Calculated properties

* C3H5NS2 in P-1, at 1.5 GPa: r2SCAN+D3(BJ) conduction-band effective mass 2.52 m_0
* SbAlCl6 in C2/m: AK13 (remark: doubtful) direction-averaged hole mass mh (harmonic mean) 4.093 m_0
* FeMnPtAu5 in Pmm2: DFT (r2SCAN) polycrystalline longitudinal sound velocity 3.411 km s⁻¹, transverse elastic wave velocity in the polycrystal 1.303 km s⁻¹, ΘD (elastic) 173.1 K
* CuPTe3 in P42/mnm, -2.25% equibiaxial strain in (001), other strain components zero: hybrid DFT (HSE06) density of states N(E) averaged over approximately EF ± 0.4 eV 0.299 states/eV per atom
* NiPt in Amm2, +1% axial strain in the [001] direction: MS2 magnetization M 0.66 μ_B/atom [expt.: unstrained Ni0.5Pt0.5 (alloy, Fm-3m): saturation moment per atom = 0.22 μB (average moment per atom)]
* ScNb2Al4 in I4/mmm: PET-OMat-S (machine-learned potential) B0 107 GPa
* NiMo in Pm-3m: DFT (r2SCAN) (remark: doubtful: the cell is unstable against strain in DFT) elastic stiffness constant C11 124.0 GPa, elastic stiffness constant C12 313.8 GPa, elastic stiffness constant C44 75.25 GPa
* La2Zn3Cd5 in C2: DFT (r2SCAN) volume 23.3 Å^3/atom
* Hf4BO3 in Pm-3m: SevenNet-0 (machine-learned potential) B0 234 GPa
* TaNbS4 in Cm: vdW-DF-cx (remark: doubtful: it includes the strain energy of another functional's geometry) ΔHf -1.39 eV atom⁻¹
* BaLaTi2N5 in P4/mmm, lattice parameters set to BaLaTi2O5 values: DFT-LDA density of states N(E) averaged over approximately EF ± 0.2 eV 0.622 states/eV per atom
* Mg2PdH4 in I4/mmm: DFT (r2SCAN) density of states N(E) averaged over approximately EF ± 0.2 eV 0.108 states/eV per atom, VRH shear modulus G 39.57 GPa, Hill-averaged Young's modulus 101.0 GPa, elastic stiffness constant C11 120.2 GPa, elastic stiffness constant C12 72.10 GPa, elastic stiffness constant C13 26.99 GPa
* Mn2C in P63/mmc, lattice parameters set to Mn2N values: DFT (r2SCAN) nearest-neighbor distance averaged over all atoms 1.954 angstrom, ⟨d⟩ from the C site to its 6 NNs 1.954 angstrom
* SrBr2 (strontium bromide) in P63/mmc: DSH theoretical energy band gap 4.98 eV
* HNiOF in R3m, uudd state: sX-LDA magnetization M 0.00 μ_B/atom
* PdCN2 in P63/mmc: SevenNet-l3i5 (machine-learned potential) ΘD (elastic) 361.0 K